- Hf2V3Co in R-3m: r²SCAN (remark: 64% if the elements aren't told apart) surface area fraction of the dominant form on the equilibrium crystal shape 31.8 %
- Li2ReBr6 in C2/m, (001) surface: r2SCAN+rVV10 E_vac − E_VBM 6.8 eV
- orthorhombic bismuth niobate: mBJ calculated TB-mBJ direct–fundamental bandgap difference ΔEg 0.08 eV
- Ba2PtGa in Amm2: r2SCAN+rVV10 ρ 7.05 g cm⁻³, formation energy with respect to competing phases 44 meV atom⁻¹, atomisation energy per atom 4.07 eV per atom, density of states at the Fermi level 0.91 per eV per atom
- α-SnSe in Pnma: derived from HSE06, and from the study of doping limits (r2SCAN+rVV10, against HSE06's band edges) energy difference between the n-type and p-type doping limits 1.41 eV
- TaNiSi in Pnma: r²SCAN shear modulus μ 108 GPa, tensile modulus 281 GPa
- trirutile zinc antimonate: HSE calculated minimum vertical gap between the valence and conduction bands 2.85 eV, ρ 6.62 g cm⁻³, formation energy with respect to competing phases -117 meV atom⁻¹; vs lab value: band gap 3.35 eV (powder, UV-vis diffuse reflectance), density 6.75 g/cm³ (tetragonal, C4 type)
- orthorhombic VIr: r²SCAN (remark: the magnetic order is undecided) magnetization M 0.0 μB/atom
- Bi3GaO6 in Cmc2_1: r2SCANh calculated minimum vertical gap between the valence and conduction bands 3.97 eV, calculated electronic band gap Eg with SOC included 3.08 eV, ρ 8.52 g cm⁻³, formation energy with respect to competing phases 69 meV atom⁻¹
- beta-diniobium nitride in P-31m, (20-21)-oriented surface: r²SCAN surface energy per unit area 2.8 J/m²
- sigma-Ta2Al: r²SCAN mean E_vac for a set of vacancies 2.90 eV
- thortveitite-type Sc2Ge2O7 in C2/m: HSE calculated minimum vertical gap between the valence and conduction bands 6.40 eV, calculated electronic band gap Eg with SOC included 6.36 eV, ρ 4.21 g cm⁻³, formation energy with respect to competing phases -7 meV atom⁻¹
- Dy12Ge5S28 in P1, (10-1)-oriented surface: r2SCAN+rVV10 surface energy per unit area 0.8 J/m²
- Ga2S3 (gallium(III) sulfide) in R-3m: r2SCAN+D4 ρ 4.14 g cm⁻³, formation energy with respect to competing phases 150 meV atom⁻¹; vs lab value: Ga2S3 (β): density 3.63 g/cm³ (300 K)
- Pd2S in Pnma: r²SCAN shear modulus μ 17 GPa, tensile modulus 46 GPa
- ZrCoNi in Imma, (010)-oriented surface: r²SCAN surface energy per unit area 2.3 J/m²
- NbGaSi in Fdd2: r²SCAN shear modulus μ 108 GPa, tensile modulus 264 GPa
- Pb2HfF8 in C2/m, (001)-oriented surface: r2SCAN+rVV10 surface energy per unit area 0.3 J/m²
- AgBO2 (silver metaborate) in Cc, N_O center: the study of a defect (r2SCAN, against HSE06's band edges, with one trapped carrier's self-interaction removed) ΔEf of the defect at midgap under optimal growth conditions for its formation 4.45 eV
- HfFeAl in Cmcm, (100)-oriented surface: r²SCAN surface energy per unit area 2.3 J/m²
- Sr2Cu2HfS5 in C2/m: r²SCAN (remark: no self-trapped carrier was found) stabilisation energy of the self-trapped hole relative to the delocalised hole 0.00 eV
- rock-salt strontium polonide: derived from a search for surface states (r2SCAN+rVV10) surface band gap as a percentage of the bulk gap at the semi-local level 100 %
- Sc4In2O9 in P-3c1: HSE magnetization M 0.0 μB/atom
- Chevrel phase LiMo6Se8 in R-3: r²SCAN V/N 21 Å3/atom
- PtSeS in P3m1, (11-20)-oriented surface: RPBE RPBE-calculated oxygen adsorption energy ΔE_O* 1.33 eV
- Ruddlesden-Popper Sr2ZrO4 in I4/mmm, (110) surface: r²SCAN surface energy per unit area 1.0 J/m²
- rock-salt scandium monohydride: r²SCAN ρ 3.27 g cm⁻³, atomisation energy per atom 3.54 eV per atom, density of states at the Fermi level 0.754 per eV per atom
- CaFe2O4-type BaLa2O4: HSE calculated band gap Eg 4.5 eV
- Ta2Te in P4/nmm: optB86b-vdW magnetization M 0.0 μB/atom
- Pt2MnSi in Pnma, (001)-oriented surface: r²SCAN surface energy per unit area 1.5 J/m²
- CaMgO2 (calcium magnesium oxide) in R-3m: r2SCAN+rVV10 bulk modulus K 139 GPa
- orthorhombic calcium titanate: HSE06+D3 calculated minimum vertical gap between the valence and conduction bands 4.01 eV, ρ 4.18 g cm⁻³, formation energy with respect to competing phases -43 meV atom⁻¹; vs lab value: smallest direct gap 3.5 eV (orthorhombic perovskite, Gamma-Gamma, approximate), density 4 g/cm³ (perovskite, specific gravity)